First-principles data

crystal	symmetry	system	functional	remark	volume [Å³/atom]	experiment
NaGeSb	P63mc	-	DFT (PBEsol)	-	27.4	-
CaSbAsO6	P312	-	DFT (PBEsol)	-	12.5	-
MgHgZnCdTe4	Cm	-2% biaxial strain in the (010) plane	hybrid DFT (HSE06)	-	32.6	-
SnSe2	I-42d	-1.5% uniaxial strain along [110]	PET-OMat-S (machine-learned potential)	-	34.2	unstrained SnSe2 (P-3m1): volume 25.74 Å³/atom (diffraction)
Mg3Cd3HfO8	C2/m	-	DFT (PBEsol)	-	12.3	-
LiIn2AlCl6	Fm-3m	-	DFT (r2SCAN)	-	23.2	-
Ca3Nb2O8	C2/m	-	vdW-DF-C09	doubtful: it relaxed to a cell whose proportions differ from the given one's by over 8%	14.0	-
RbNaTe	P4/nmm	-	DFT (PBEsol)	-	36.5	-
Ca2Zn4AlGa3	C222	-	DFT (PBEsol)	-	18.4	-
V2Co2SiGe	P-4m2	-	DFT-LDA	-	12.9	-
HfAuZn4	P6/mmm	-	r2SCAN+SOC	-	15.7	-
VGa	Cmmm	-	DFT (r2SCAN)	-	13.7	-
BeCd3Se4	P-43m	-	DFT (r2SCAN)	-	25.4	-
MgZn5S4Te2	P3m1	-	DFT (r2SCAN)	-	23.0	-
palladium diphosphide	C2/c	-	MACE-MPA-0 (machine-learned potential)	-	17.1	-
ScZr3N	Pm-3m	-	SOGGA11	-	19.0	-
trigonal BaSi2	P-3m1	at 0.5 GPa	DFT (PBEsol)	-	24.2	BaSi2 (P-3m1) at ambient pressure: volume 25.20 Å³/atom (diffraction)
HfTaWMo	Cmm2	-	DFT (r2SCAN)	-	17.4	-
orthorhombic molybdenum monoboride	-	+1% (010) biaxial strain	DFT (PBEsol)	-	10.3	unstrained MoB (I41/amd): volume 10.23 Å³/atom (diffraction)
CdSiS3	R-3	-	PBEsol+D3(BJ)	-	18.1	-
YInTe2	R-3m	-	DFT (PBEsol)	-	31.9	-
TaRh2	P-1	-	SevenNet-0 (machine-learned potential)	-	15.4	-
Mn3Ge	P63/mmc	-	DFT (PBEsol)	-	11.5	-
Gd2La2ON3	Pm	-	DFT (r2SCAN)	-	16.6	-
Na3Mg2BiO6	C2/m	-	MACE-MPA-0 (machine-learned potential)	-	12.1	-
half-Heusler titanium cobalt antimonide	-	ε_[110] = -1%, uniaxial	rSCAN	-	16.6	-
Fr2RbBiH6	Fm-3m	-	PET-MAD-S 1.6 (machine-learned potential)	-	24.2	-
HfTiN2O	I4mm	+1.6% (110) biaxial strain	BLYP+U	-	16.9	-
Fe6IrRh2Au3	C2/m	-	PET-OMat-S (machine-learned potential)	-	14.1	-
Ni2Ge3O8	C2/m	-	r2SCAN+rVV10	-	10.0	-
IrRuGe	P-62m	-	SevenNet-l3i5 (machine-learned potential)	-	14.8	-
Mg2HgZnTe4	Pmm2	-	N12	-	32.3	-